Compound & Space group & Theory & Heat of formation [eV/atom] & observed \\
\hline
PtRhRu2 & P4mm & GGA-PBE & 0.0 & - \\
AlMo2N & P6_3/mmc & PET-OMAD-S (machine-learned potential) & -0.3 & - \\
As2CuSc & P4/nmm & PET-OMAD-S (machine-learned potential) & -0.8 & - \\
Al2GaN3 & I-4m2 & PET-OMat-S (machine-learned potential) & -1.1 & - \\
Al2NiRh & P4/mmm & GGA-PBEsol & -0.9 & - \\
beta-sodium azide & - & SevenNet-l3i5+D3(BJ) (machine-learned potential) & -0.2 & formation enthalpy 21.3 kJ/mol (at 298 K) \\
BiCoZr & F-43m & GGA-PBEsol & -0.5 & - \\
HfN2Ta & P-6m2 & r²SCAN & -1.5 & - \\
AgAl3CoPt & P4mm & PET-OMat-S (machine-learned potential) & -0.5 & - \\
B2GaN2P & P3m1 & LAK & -0.4 & - \\
BCaNNi & P4/nmm & GGA-PBEsol & -0.9 & - \\
La3NY & Pm-3m & GGA-PBEsol & -0.5 & - \\